First-principles data

HSE06@PBE predicts that AlBNP in P3m1 (uniaxial [11-20] strain of +0.5%) has a theoretical bandgap energy of 2.06 eV.

PBE0@PBE gives Na3As-type Na3Sb a theoretical bandgap energy of 1.60 eV. In experiments on it, the band gap is 1.1 eV (hexagonal, Na3As type, n-type).

HSE06@PBE predicts that indium aluminum nitride (InAlN2) in P3m1 ((0001) biaxial strain, ε = -0.8%) has a theoretical bandgap energy of 2.01 eV. Experiment gives Al0.5In0.5N (alloy, wurtzite, P63mc) an optical gap of 2.56 eV (film, sputtered on sapphire, degenerate n-type 10^20-10^21 cm-3, Burstein-Moss shifted).

DFT-PBEsol gives SiGe in P-3m1 ((0001) plane strained biaxially by +3%, remaining dimensions unchanged) a theoretical bandgap energy of 0.00 eV. Experiment gives Si0.5Ge0.5 (alloy, amorphous) an optical gap of 1.43 eV (film, hydrogenated a-Si,Ge:H, about 50 at.% Ge, magnetron sputtered, Tauc plot).

HSE06@PBE gives potassium zinc arsenide (KZnAs) in P63/mmc (uniaxial [0001] strain of +0.5%) a theoretical bandgap energy of 1.20 eV.

HSEsol predicts that 3C-SiC in F-43m has a theoretical bandgap energy of 2.19 eV. Measurements on SiC (F-43m) find a band gap of 2.39 eV (cubic, 300 K).

DFT-PBEsol predicts that fluorite CdF2 in Fm-3m has a theoretical bandgap energy of 2.88 eV. In experiments on it, the band gap is 8.0 eV (approximate).

PBE+SOC gives thallium iodide (TlI) in Fm-3m a theoretical bandgap energy of 1.65 eV. Experiment gives TlI (Cmcm) a band gap of 2.79 eV.

HSE06@PBE gives sodium tin arsenide (NaSnAs) in P63mc (at the lattice parameters of NaSnP) a theoretical bandgap energy of 0.98 eV. In experiments on unstrained NaSnAs (P63mc), the band gap is 0.65 eV (powder, diffuse reflectance).

DFT-PBEsol predicts that rock-salt PbSe in Fm-3m (+2.4% uniaxial strain along [001]) has a theoretical bandgap energy of 0.22 eV. Experiment gives unstrained PbSe (halite, Fm-3m) a band gap of 0.26 eV (298 K).

DFT (r2SCAN) gives cubic BaF2 in Fm-3m (at 2 GPa) a theoretical bandgap energy of 7.49 eV. In the lab, BaF2 (Fm-3m) at ambient pressure shows a band gap of 10.5 eV.

WC gives TaTiC in R3m a theoretical bandgap energy of 0.00 eV.